First-principles data

* monoclinic Y$_2$SiC$_2$N$_6$ (C2/m): PET-OMat-S (machine-learned potential) highest zone-centre vibration of the computed cell 2019 cm⁻¹
* BaMg3S4 (P63/mmc), on the lattice of BaMg3Se4: HSE calculated smallest direct gap 2.850 eV
* hexagonal ZrCuGa (P$\bar{6}$m2): SCAN density of states within about 0.4 eV of the Fermi level 0.387 states/eV per atom
* monoclinic In$_2$AlGaS$_4$ (Cm), +1% (010) biaxial strain: GGA-PBEsol energy relative to the unstrained cell 1.131 meV/atom, mean in-plane stress, positive in tension 0.768 GPa
* TaHfW3 (I4mm): SevenNet-l3i5 (machine-learned potential) energy of formation -0.09 eV/atom
* orthorhombic PbZnS$_2$ (Pmn2$_1$), using the HgZnS$_2$ cell parameters: r²SCAN mean distance to the nearest neighbour 2.380 Å, mean distance from the Pb site to its 4 nearest neighbours 2.840 Å
* cubic Mn$_2$CoGa (F$\bar{4}$3m), +1.2% (001) biaxial strain: HSE density of states within about 0.2 eV of the Fermi level 0.302 states/eV per atom, spin polarisation near the Fermi level -18.92 %, largest spin moment on one atom 4.194 μB, energy relative to the unstrained cell -7.005 meV/atom, mean in-plane stress, positive in tension -0.775 GPa
* orthorhombic Cd$_2$Hg$_3$S$_3$Se$_2$ (Imm2): HSE calculated smallest direct gap 0.728 eV
* tetragonal LaAuGa$_6$ (P4/mmm), +1% (100) biaxial strain: PET-OMat-S (machine-learned potential) lowest optical phonon at the zone centre (negative if imaginary) 45.79 cm⁻¹
* Ba2ZnO3 (Immm): r²SCAN volume 17.6 Å³/atom; vs experimental value: Ba2ZnO3 (C2/c): volume = 17.36 Å³/atom (diffraction)
* trigonal Pb$_3$Hg$_5$S$_6$Se$_2$ (P3m1): SG4 volume 29.2 Å³/atom
* tetragonal YCo$_2$P$_2$ (I4/mmm), -2.4% equibiaxial strain in (100), other strain components zero: HSE density of states within about 0.2 eV of the Fermi level 0.198 states/eV per atom, spin polarisation near the Fermi level 15.77 %, largest spin moment on one atom 0.994 μB, energy relative to the unstrained cell 21.82 meV/atom, mean in-plane stress, positive in tension -11.40 GPa
* trigonal Cd$_2$Mn$_2$SeTe$_3$ (P3m1), using the Cd$_2$Zn$_2$SeTe$_3$ cell parameters: r²SCAN net moment 1.25 μB/atom
* BaSnO3 (R-3c): QSGW calculated band gap 3.75 eV; vs experimental value: BaSnO3 (perovskite, Pm-3m): band gap = 3.1 eV
* rhombohedral NaMoCl$_6$ (R$\bar{3}$), uniaxial strain ∥ [0001]: +3%, transverse dimensions constant: sX-LDA net moment 0.12 μB/atom
* B33 NiTi (Cmcm), -1.5% biaxial strain in the (001) plane, other dimensions held: HSE density of states within about 0.2 eV of the Fermi level 0.246 states/eV per atom, mean Fermi velocity 4.102 10⁵ m/s, energy relative to the unstrained cell 6.826 meV/atom, mean in-plane stress, positive in tension -5.804 GPa